Computed values

According to B3PW91, W₂Mo₂Se₃Te₅ (space group Cm, #8) has a calculated band gap of 1.68 eV.
According to r²SCAN, Hf₃Nb₃Ge₂Si (space group P-62m, #189) has a density of states within about 0.2 eV of the Fermi level of 0.503 states/eV per atom.
At the r²SCAN level, CoPt₂Cu₂ (space group P-3m1, #164) (uniaxial ε_[0001] = +2.4%, ε_⊥ = 0) shows a density of states within about 0.2 eV of the Fermi level of 0.672 states/eV per atom, a spin polarisation near the Fermi level of -48.84 %, a largest spin moment on one atom of 2.093 μB, an energy relative to the unstrained cell of 7.103 meV/atom and a uniaxial stress, positive in tension of 7.204 GPa.
At the r2SCAN+SOC level, SrO₂ (space group I4/mmm, #139) (under uniaxial strain of -2% in the [100] direction) shows a volume of 13.8 Å³/atom. In experiments on unstrained SrO2 (I4/mmm), the volume is 13.76 Å³/atom (diffraction).
According to r2SCAN-L, Ba2SiO4 (space group P21/m) (-2.4% biaxial strain in the (100) plane) has a mean electron effective mass of 0.48 m_e.
At the WC level, Au₃Cu (space group I4/mmm, #139) shows a formation energy of -0.02 eV/atom. Experiment gives Au3Cu (phase not stated) a formation enthalpy of -16.1 kJ/mol (298 K).
At the r²SCAN level, NaFeO₃ (space group R-3, #148) shows a formation energy of -1.50 eV/atom.
At the PBEsol level, Sb₂O₃ (space group P6₃mc, #186) (at 4 gigapascals) shows a volume of 13.1 Å³/atom. Experiment gives Sb2O3 (Fd-3m) at ambient pressure a volume of 17.34 Å³/atom (diffraction).
According to MACE-MPA-0 (machine-learned potential), SrNiMnGe₂ (space group I-4m2, #119) has a formation energy of -0.42 eV/atom.
According to MS2, TaNbSi₃C₅ (space group P3m1, #156) has a calculated band gap of 0.00 eV.
At the SevenNet-l3i5+D3(BJ) (machine-learned potential) level, SiCl₄ (space group I-43m, #217) (at 1 gigapascals) shows a volume of 29.2 Å³/atom.
At the PBEsol level, YScInN3 (space group Imm2) (+0.75% uniaxial strain along [001]) shows a mean electron effective mass of 0.38 m_e.